Calculations on ordered TaTiGe0.5Si0.5 (#99) (strained +0.75% in shear between [110] and [001]) with PBEsol (remark: without LO-TO splitting) yield a highest optical phonon frequency at Γ of 419 1/cm.
Calculations on BaZnAsH (#129) with PBEsol (remark: without LO-TO splitting) yield a highest optical phonon frequency at Γ of 838 1/cm.
Calculations on Cu2HgTiSSe3 (#8) (strained +4.5% in shear between [001] and [010]) with PBEsol (remark: without LO-TO splitting) yield a highest optical phonon frequency at Γ of 393 1/cm.
Calculations on BeCdSn2Sb4 (I-4) with PBEsol (remark: without LO-TO splitting) yield a highest optical phonon frequency at Γ of 459 1/cm.
With r2SCAN, we obtain for InN (P-6m2) (remark: without LO-TO splitting) a highest optical phonon frequency at Γ of 302 1/cm. When InN (F-43m) is measured, the highest zone-centre phonon is 457 cm⁻¹ (film, Raman scattering).
With r2SCAN, we obtain for ordered ZrSi0.5Ge0.5O4 (#119) (biaxially strained by +1% in the (110) plane) (remark: without LO-TO splitting) a highest optical phonon frequency at Γ of 959 1/cm.
Calculations on Li2Ba2ZrS5 (#12) (biaxially strained by +1% in the (001) plane) with r²SCAN+D3(BJ) (remark: without LO-TO splitting) yield a highest optical phonon frequency at Γ of 469 1/cm.
Calculations on KTlS (P3m1) with PBEsol (remark: without LO-TO splitting) yield a highest optical phonon frequency at Γ of 218 1/cm.
Calculations on MgZr2Ti (#123) with HISS+SOC (remark: without LO-TO splitting) yield a highest optical phonon frequency at Γ of 262 1/cm.
With PBEsol, we obtain for BaZnO2 (P3121) (-3.6% uniaxial strain along [0001]) (remark: without LO-TO splitting) a highest optical phonon frequency at Γ of 618 1/cm.
With PBEsol, we obtain for ordered In0.5Al0.5Sb (#25) (remark: without LO-TO splitting) a highest optical phonon frequency at Γ of 317 1/cm.
Calculations on BaPdLiGa (#160) with r2SCAN (remark: without LO-TO splitting) yield a highest optical phonon frequency at Γ of 370 1/cm.
With LDA, we obtain for ScFe (#221) (remark: without LO-TO splitting) a highest optical phonon frequency at Γ of 245 1/cm.
With HISS, we obtain for Pb4MgS5 (#166) (at a pressure of 1 GPa) (remark: without LO-TO splitting) a highest optical phonon frequency at Γ of 301 1/cm.
Calculations on AuBr3 (gold tribromide) (#2) (at a pressure of 4.5 GPa) with rVV10 (remark: without LO-TO splitting) yield a highest optical phonon frequency at Γ of 234 1/cm.
With PBEsol, we obtain for YInO3 (Pnma) (-1.6% biaxial strain in the (010) plane) (remark: without LO-TO splitting) a highest optical phonon frequency at Γ of 641 1/cm. In experiments on unstrained YInO3 (P63cm), the highest zone-centre phonon is 611 cm⁻¹ (powder, 295 K, Raman).